Simulation summary

crystal, space group, case, measured, theory, remark, result
C5H10N2O7P2, P-1, at 2 GPa, -, HSE06+D3, -, longest C bond length in the first coordination shell 1.530 Å; (V − V0)/V0 -6.298 %
TiCaF6, Fm-3m, -1% biaxial strain in the (001) plane, unstrained TiCaF6 (R-3m): volume 16.99 Å³/atom (diffraction), r²SCAN, -, average volume per atom 17.3 Å^3/atom
YTeF, P63/mmc, +1.2% uniaxial strain along [11-20], -, r²SCAN, -, calculated minimum direct band gap 1.381 eV
Ca2MnBr6, R-3, -, -, PBEsol+DMFT, -, calculated electronic band gap 4.75 eV
Ga4Pd3RuSr2, P-4m2, -, -, PET-OMat-S (machine-learned potential), -, elastic tensor component C44 29.45 GPa; Poisson's ratio (Voigt–Reuss–Hill average) 0.349; vL (polycrystal) 3.995 km s⁻¹; S-wave velocity of the polycrystalline material 1.926 km s⁻¹; θD from elastic constants 236.4 K
VTi2Si2C5, P3m1, -, -, MACE-MPA-0 (machine-learned potential), -, bulk elastic modulus 148 GPa
CuOI, Pna21, -, -, HSE06+D3(BJ), without LO-TO splitting, highest Γ-point phonon frequency 710 cm-1
beta-MoGe2, I4/mmm, -, -, PBEsol, -, elastic tensor component C13 89.25 GPa; elastic tensor component C33 367.6 GPa; elastic tensor component C44 153.9 GPa; Poisson's ratio (Voigt–Reuss–Hill average) 0.187; vL (polycrystal) 6.408 km s⁻¹; S-wave velocity of the polycrystalline material 3.975 km s⁻¹